DFT results

| compound | space group | system | functional | remark | volume [Å³ per atom] | observed |
|---|---|---|---|---|---|---|
| Mn$_{2}$P (dimanganese phosphide) | P6$_{3}$/mmc, hexagonal | - | DFT (PBEsol) | doubtful: it relaxed to a cell whose proportions differ from the given one's by over 8% | 11 | Mn2P (P-62m): volume = 12.26 Å³/atom (diffraction) |
| WAlO$_{4}$ | Pmmm, orthorhombic | - | DFT (PBEsol) | - | 10 | WAlO4 (C2/m): volume = 9.78 Å³/atom (diffraction) |
| Hg$_{5}$ZnS$_{2}$Te$_{4}$ | P3m1, trigonal | - | DFT (PBEsol) | doubtful | 30 | - |
| TlHF2 | P63/mmc | - | Hartree-Fock | - | 22 | - |
| Ti | Im-3m | - | DFT-LDA | - | 16 | volume = 17.68 Å³/atom (298 K, diffraction) |
| CuAg5 | Cmmm | - | EAM (force field) | - | 16 | - |
| Cu5Ag4 | I4/m | - | r2SCAN meta-GGA | - | 14 | - |
| PbZnSTe | R3m, rhombohedral | at a pressure of 0.5 GPa | MACE-MPA-0 (machine-learned potential) | - | 26 | - |
| BaBi$_{2}$O$_{6}$ | C2/c, monoclinic | - | SevenNet-0 (machine-learned potential) | - | 18 | - |
| In$_{2}$Ga$_{2}$Sn$_{3}$ | P$\bar{1}$, triclinic | - | HSE06 hybrid DFT | - | 26 | - |
| Ti$_{2}$PdAuGa$_{4}$ | Amm2, orthorhombic | - | r2SCAN meta-GGA | - | 16 | - |
| TlH$_{2}$N | P2$_{1}$/m, monoclinic | - | r2SCAN+rVV10 | - | 13 | - |